DFT results

Formula & Symmetry & System & Method & Volume [Å³/atom] & measured \\
\hline
GaPb & I$\bar{4}$m2, tetragonal & - & PBE & 26.7 & - \\
SrFeNSe2 & P4/mmm & - & PBE & 19.2 & - \\
CoNiSr$_2$O$_6$ & P4/mmm, tetragonal & -2.4% isotropic strain within the (100) plane & PBE & 11.1 & - \\
InCuAl2O4 & P-6m2 & - & LDA & 10.5 & - \\
beta-InSe & P63/mmc & - & r2SCAN+rVV10 & 29.6 & - \\
stannite HgCu$_2$GeS$_4$ & - & +1.5% uniaxial deformation along [110] & SevenNet-0+D3(BJ) (machine-learned potential) & 19.7 & unstrained HgCu2GeS4 (I-42m): volume 19.84 Å³/atom (diffraction) \\
AgSnF6 & P-1 & - & LDA & 13.4 & volume 14.73 Å³/atom (diffraction) \\
B2 MnPd & Pm-3m & -1% uniaxial strain along [001] & PET-OMat-S (machine-learned potential) & 15.2 & unstrained MnPd (Pm-3m): volume 15.63 Å³/atom (diffraction) \\
CdCaF$_4$ & P4/mmm, tetragonal & -1.6% isotropic strain within the (100) plane & LDA & 12.6 & - \\
Sn$_2$TiSe$_6$ & P$\bar{3}$m1, trigonal & - & PBE+rVV10L & 25.3 & - \\
tetragonal BaCaFe2O6 & P4/mmm, No. 123 & spins ferromagnetic & PBEsol & 11.1 & - \\
NbTaO$_5$ & I4mm, tetragonal & P = 4 GPa & PBE & 18.7 & - \\